Co2Pt3Ni2 (I4mm) was studied in HISS, where its net magnetization equals 0.98 μB/atom.
Hf1 Mn3 Zn8 (P3m1) was studied in MS1 (remark: doubtful: it includes the strain energy of another functional's geometry), where its ΔH_f equals -0.09 eV atom⁻¹.
Within DFT (r2SCAN), Al4 Ba1 (I4/mmm) is found to have a V/N of 23.6 Å³ per atom.
Ba3 S4 Sn1 (Pmm2) was studied in SevenNet-0 (machine-learned potential), where its V/N equals 32.1 Å³ per atom.
LaMnAl6 (P4/mmm) (no spin) was studied in MS-B86bl, where its N(E) within ~0.4 eV of E_F equals 0.749 states/eV per atom.
Experimentally, unstrained Ca2Nb2O7 (Pna21) has a volume of 12.72 Å³/atom (diffraction). Within DFT (r2SCAN), Ca2Nb2O7 (calcium pyroniobate) (C2/m) (biaxial ε_∥ = +2%, (001) plane) is found to have a V/N of 16.3 Å³ per atom.
Hf2NbSe3Te3 (P3m1) (+1% biaxial strain in the (0001) plane) was studied in r2SCAN+rVV10, where its lattice strain Δd/d_0 of the (0001) planes equals -0.526 %.
Within DFT (PBEsol), Fe2 Pd7 (Fmmm) (↑↓↑↓ spin stacking of (110) planes) is found to have a V/N of 14.0 Å³ per atom.
Within PBEsol+D3(BJ), CO2 (Pnma) (at 2 GPa) is found to have a calculated direct band gap of 6.685 eV.
Within DFT (PBEsol), Li1 O1 Tl1 (Pmmn) is found to have a ΔH_f of -1.21 eV atom⁻¹.
Within DFT (PBEsol), Cu1 In5 (P4/mmm) (biaxial ε_∥ = -3%, (100) plane) is found to have a V/N of 22.1 Å³ per atom.
When SrS (Fm-3m) is measured, the volume is 27.14 Å³/atom (diffraction). Within MACE-MPA-0 (machine-learned potential), rock-salt strontium monosulfide (Fm-3m) is found to have a V/N of 27.8 Å³ per atom.
Within hybrid DFT (HSE06), Fe3 Mn3 Pt2 (R-3m) (remark: not the ground state; doubtful: the run may have ended in a false, metastable or unconverged electronic or spin state) is found to have a N(E) within ~0.2 eV of E_F of 0.215 states/eV per atom, an electron spin polarization in an energy window around E_F of 27.04 % and a largest local spin magnetic moment μ_spin of 3.922 μ_B.
Within TM, Si1 W1 (P213) is found to have a V/N of 14.2 Å³ per atom.
S8 Sn2 Ta1 Zr1 (P2/m) (biaxial ε_∥ = +1.2%, (100) plane) was studied in r2SCAN+D3(BJ), where its maximum distance from Ta to its first-shell neighbors equals 2.497 Å and its lattice strain Δd/d_0 of the (100) planes equals -1.105 %.
Within MACE-MPA-0 (machine-learned potential), CaCuO2 (Cmmm) (+1.5% biaxial strain in the (010) plane) is found to have a V/N of 12.4 Å³ per atom.
Within DFT (r2SCAN), Cu2 Mg1 Se4 Ti1 (I-4) (keeping the MgCu2TiS4 lattice) (remark: doubtful) is found to have an average electron effective mass of 1.21 m_0.
Within hybrid DFT (HSE06), In3AlP2Sb2 (Cm) is found to have a calculated energy gap of 0.69 eV.
Within hybrid DFT (HSE06), Hg1 Pb1 Se6 Sn4 (P2/m) (biaxial ε_∥ = +3%, (010) plane) is found to have a calculated energy gap of 0.00 eV.
Mg6 S3 Se2 Te1 (R3m) was studied in MACE-MPA-0 (machine-learned potential) (remark: without LO-TO splitting), where its highest-frequency Γ mode without LO–TO splitting equals 365 cm⁻¹.
Within DFT (PBEsol), Nb3Cr (Immm) is found to have a ΔH_f of 0.07 eV atom⁻¹.
Co4 Mo1 Pt1 (F-43m) was studied in DFT (PBEsol), where its N(E) within ~0.2 eV of E_F equals 1.536 states/eV per atom, its electron spin polarization in an energy window around E_F equals -56.88 %, its G_H equals 128.3 GPa, its modulus of elasticity (Hill average) equals 329.8 GPa, its single-crystal elastic constant C11 equals 423.2 GPa and its single-crystal elastic constant C12 equals 173.2 GPa.
Ag4 Bi1 In1 (F-43m) was studied in hybrid DFT (HSE06), where its ΔH_f equals 0.01 eV atom⁻¹.
C18H22Al2O4Se2 (P-1) (under 1 GPa) was studied in DD-r2SCANH, where its calculated energy gap equals 6.33 eV.